{"formula": "CdPbGe2P4", "sg": "I-4", "xc": "r²SCAN", "crystallographic density D_x [g/cm3]": 5.089, "mean nearest-neighbour (NN) spacing [angstrom]": 2.431, "lattice parameter a [angstrom]": 6.229, "lattice constant c [angstrom]": 9.902, "average distance between Cd and its 4 nearest neighbours [angstrom]": 2.662, "average distance between Pb and its 4 nearest neighbours [angstrom]": 2.846}
{"formula": "Zr5Mo2", "sg": "I4/mmm", "xc": "HSE06", "electronic DOS in a window of about ±0.2 eV centered on the Fermi energy [states/eV per atom]": 1.077}
{"formula": "CsCl-type CoSi", "sg": "Pm-3m", "case": "-2.25% biaxial strain parallel to (001)", "xc": "PBEsol", "lowest Γ-point phonon frequency excluding acoustic modes (imaginary reported as negative) [1/cm]": 265.9}
{"formula": "NbS", "sg": "P-6m2", "case": "-2% biaxial strain parallel to (10-10)", "xc": "rev-vdW-DF2", "lowest Γ-point phonon frequency excluding acoustic modes (imaginary reported as negative) [1/cm]": 371.8}
{"formula": "Cu2GaAlS3Se", "sg": "P1", "xc": "PBEsol0+SOC", "V/N [Å3/atom]": 18.9}
{"formula": "Ti3C2N", "sg": "P-3m1", "xc": "r²SCAN", "B_0 [GPa]": 274}
{"formula": "Na2Mg2AsBi", "sg": "P4mm", "xc": "r²SCAN", "average electron effective mass [m0]": 0.12}
{"formula": "Y2AgO2", "sg": "I4/mmm", "xc": "HSE06", "calculated energy gap [eV]": 0.00}
{"formula": "FeRh2In", "sg": "P4/mmm", "case": "uniaxial strain ∥ [100]: -4.5%", "xc": "HSE06", "lowest Γ-point phonon frequency excluding acoustic modes (imaginary reported as negative) [1/cm]": 133.8}
{"formula": "Fr2ScInI6", "sg": "Fm-3m", "xc": "r²SCAN", "directionally averaged hole effective mass (harmonic mean) [m0]": 0.526}
{"formula": "CdZn3O4", "sg": "P-4m2", "case": "-1% uniaxial strain along [001]", "xc": "HSE06", "calculated energy gap [eV]": 1.84, "expt.": "CdZn3O4 (alloy, P63mc): band gap = 2.46 eV (film, near-band-edge luminescence)"}
{"formula": "MgIn2GeN4", "sg": "I-42m", "xc": "r²SCAN", "V/N [Å3/atom]": 13.6}
{"formula": "cubic antiperovskite Ca3GeO", "case": "uniaxial strain ∥ [001]: -0.75%", "xc": "SCAN0", "V/N [Å3/atom]": 20.7, "expt.": "unstrained Ca3GeO (Pm-3m): volume = 21.14 Å³/atom (diffraction)"}
{"formula": "LiCa2NS", "sg": "P4/mmm", "xc": "PET-MAD-S 1.6+D3(BJ) (machine-learned potential)", "c44 [GPa]": 41.75, "Hill-averaged Poisson ratio": 0.188, "speed of sound (longitudinal, polycrystalline) [km/s]": 7.489, "S-wave velocity of the polycrystalline material [km/s]": 4.641, "Θ_D (elastic) [K]": 589.6}
{"formula": "YIn3O6", "sg": "R3", "xc": "MACE-MPA-0 (machine-learned potential)", "E_f [eV/atom]": -2.20}
{"formula": "SnPtGe", "sg": "F-43m", "xc": "HSE06", "V/N [Å3/atom]": 20.4}
{"formula": "WZr2S3Se3", "sg": "P3m1", "xc": "r2SCAN+rVV10", "electronic DOS in a window of about ±0.2 eV centered on the Fermi energy [states/eV per atom]": 0.221}
{"formula": "Zr2PdCu2", "sg": "I4/mmm", "xc": "r²SCAN", "V/N [Å3/atom]": 16.5}
{"formula": "B1-MoN", "xc": "HSE03", "V/N [Å3/atom]": 9.9, "expt.": "MoN (P63mc): volume = 10.01 Å³/atom (diffraction)"}
{"formula": "TaNb3N4O4", "sg": "Cm", "xc": "MACE-MPA-0 (machine-learned potential)", "E_f [eV/atom]": -1.81}
{"formula": "La3YO", "sg": "Pm-3m", "case": "at 1 gigapascals", "xc": "AM05", "calculated energy gap [eV]": 0.00}
{"formula": "CoAg3C6N6", "sg": "P-31m", "xc": "r²SCAN", "static k value": 4.2}
{"formula": "TaTiRu10", "sg": "Imm2", "xc": "r2SCAN+D3(BJ)-ATM+SOC", "remark": "doubtful: it includes the strain energy of another functional's geometry", "alloy formation enthalpy from the P-62m parent compounds TaRu5 and TiRu5 [meV/atom]": 2.716}
{"formula": "ilmenite CdSnO3", "sg": "R-3", "case": "+2.4% biaxial strain in the (10-10) plane, other dimensions held", "xc": "PET-MAD-S 1.6 (machine-learned potential)", "energy difference ΔE with respect to the unstrained lattice [meV/atom]": 14.44, "mean biaxial stress (tension positive) [GPa]": 7.022}
{"formula": "In5N4P", "sg": "R3m", "case": "uniaxial strain ∥ [0001]: -0.75%", "xc": "GFN1-xTB (tight binding)", "V/N [Å3/atom]": 19.0}
{"formula": "RbHgGaF6", "sg": "P312", "xc": "PBEsol", "remark": "doubtful", "directionally averaged hole effective mass (harmonic mean) [m0]": 5.964}
{"formula": "Zn2Ge2P3Sb", "sg": "C2", "xc": "r²SCAN", "V/N [Å3/atom]": 21.8}
{"formula": "VAl", "sg": "P2_1/m", "xc": "SevenNet-0 (machine-learned potential)", "V/N [Å3/atom]": 14.3}
{"formula": "K2Mg2SbP", "sg": "P4mm", "case": "1 + 1 superlattice", "xc": "PBEsol", "Θ_D (elastic) [K]": 277.2}
{"formula": "ScAlN2", "sg": "P-4m2", "case": "-1% biaxial strain in the (001) plane", "xc": "HSE06", "calculated energy gap [eV]": 3.35}
{"formula": "Cu2InGaS4", "sg": "I-4", "case": "+3.6% shear strain between [001] and [110]", "xc": "r²SCAN", "calculated minimum direct band gap [eV]": 0.755}
{"formula": "LaSc2NO2", "sg": "P-3m1", "xc": "mBEEF", "electronic DOS in a window of about ±0.2 eV centered on the Fermi energy [states/eV per atom]": 0.177}